Simulation summary

MoN (Pm-3m) | r²SCAN | shear modulus: 207 GPa | tensile modulus: 515 GPa [experimental value: MoN (P63mc): shear modulus = 190 GPa (ultrasonic sound velocities)]